rMS-RPBEl run on Hf2Co (space group No. 140) finished: DOS near E_F (about ±0.2 eV) = 0.976 states/eV per atom
r²SCAN run on Ca2IrNi3P4 (space group No. 115) finished: V/N = 15 Å3/atom
r2SCAN+D3(BJ) run on C12H10Cl2HgN2O4 (space group No. 2), pressurized to 0.5 GPa finished: V/N = 11 Å3/atom; vs expt.: C12H10Cl2HgN2O4 (P-1) at ambient pressure: volume 11.63 Å³/atom (298 K, diffraction)
r²SCAN run on Ti5In (space group Cmmm) finished: V/N = 18 Å3/atom
PET-MAD-S 1.6 (machine-learned potential) run on In3S4 (space group No. 65) finished: V/N = 23 Å3/atom; vs expt.: In3S4 (Fd-3m): volume 22.02 Å³/atom (diffraction)
GGA-PBEsol run on CaYCu2Ga (space group No. 44) finished: V/N = 19 Å3/atom
r²SCAN run on L12 Pd3Pb (remark: doubtful: two programs disagree under PBEsol) finished: 193 nm refractive index = 1.187
rev-vdW-DF2 run on AsS (space group Cmc21), at 4.5 GPa (remark: doubtful: it relaxed to a cell whose proportions differ from the given one's by over 8%) finished: V/N = 19 Å3/atom; vs expt.: AsS (P21/c) at ambient pressure: volume 25.13 Å³/atom (293 K, diffraction)
PET-OMat-S (machine-learned potential) run on BaSi2 (space group P4332) finished: V/N = 26 Å3/atom; vs expt.: BaSi2 (P-3m1): volume 25.20 Å³/atom (diffraction)
r2SCAN+rVV10 run on YOBr (space group P4/nmm) finished: orientationally averaged effective hole mass (harmonic average) = 0.967 m_0
GGA-PBEsol run on ScTaZn4 (space group P63mc) finished: formation energy per atom = -0.1 eV/atom
r²SCAN run on CsRb3Pd2H8 (space group P-4), at 4 GPa (remark: doubtful) finished: orientationally averaged effective hole mass (harmonic average) = 7.096 m_0
GGA-PBEsol run on Sc2CoAs (space group No. 38) finished: bulk modulus B_0 = 112 GPa
LDA run on H5NCl2 (space group No. 44), under +3.6% shear between [010] and [001] finished: strain energy = 0.122 meV/atom, τ = 0.090 GPa
MS0 run on Sc3Co2Al4 (space group No. 174), in the ferromagnetic phase finished: net magnetization = 0.1 μB per atom
SevenNet-l3i5 (machine-learned potential) run on Rb2AgCrI6 (space group No. 164) finished: formation energy per atom = -0.9 eV/atom
MACE-MPA-0 (machine-learned potential) run on Nb3Co2NiSi3 (space group No. 156) (remark: without LO-TO splitting) finished: top zone-centre optical mode = 285 cm⁻¹
r²SCAN run on Sn4AsP3 (space group Pm-3m) finished: Hill-averaged Poisson ratio = 0.287, longitudinal sound speed in the polycrystalline material = 4.681 km/s, polycrystalline transverse sound velocity = 2.560 km/s, elastic Debye temperature θ_D = 303.3 K
GLLB-SC run on cubic BaZrO3 (space group No. 221), (110) in-plane biaxial strain of -3%, no out-of-plane cell relaxation (remark: doubtful) finished: orientationally averaged effective hole mass (harmonic average) = 1.397 m_0
GGA-PBEsol run on LuYO4 (space group No. 8) finished: conduction-band effective mass = 4.34 m_0
SG4 run on hexagonal NbB2, +1.2% equibiaxial strain in (10-10) finished: V/N = 9 Å3/atom
HSE run on Au2CuGe4 (space group No. 166) finished: V/N = 19 Å3/atom
GGA-PBEsol run on Cs6BiSbSe6 (space group No. 160) finished: conduction-band effective mass = 0.54 m_0
HSE run on Mg2VPN4 (space group Fmm2) (remark: doubtful) finished: calculated band gap E_g = 1.4 eV
r2SCAN+rVV10 run on C4H6Cl10Si4 (space group P-1), at 2 GPa finished: calculated band gap E_g = 5.6 eV
r²SCAN run on Ni2Ge (space group No. 189), (0001) in-plane biaxial strain of +2%, no out-of-plane cell relaxation finished: DOS near E_F (about ±0.2 eV) = 0.383 states/eV per atom, strain energy = 12.52 meV/atom, mean in-plane stress σ_∥ (positive = tensile) = 8.291 GPa
optPBE-vdW run on ZrVSnS6 (space group No. 156) finished: calculated band gap E_g = 0.0 eV
MS-PBEl run on V4Fe7RhSi4 (space group No. 215), cell parameters taken from Mn4Fe7RhSi4 finished: DOS near E_F (about ±0.4 eV) = 0.684 states/eV per atom, spin polarisation in the vicinity of the Fermi level = 74.49 %, maximum local spin moment = 0.870 μB
SOGGA run on TaMoNiAl (space group F-43m), +1.5% uniaxial strain along [001] finished: V/N = 14 Å3/atom
SOGGA run on Au3I2ClBr6 (space group No. 12) finished: formation energy per atom = -0.1 eV/atom
HISS run on CaPt2Au4 (space group No. 139), under uniaxial strain of -1.2% in the [110] direction finished: DOS near E_F (about ±0.2 eV) = 0.269 states/eV per atom
r²SCAN run on Ag3In5 (space group No. 8) finished: V/N = 22 Å3/atom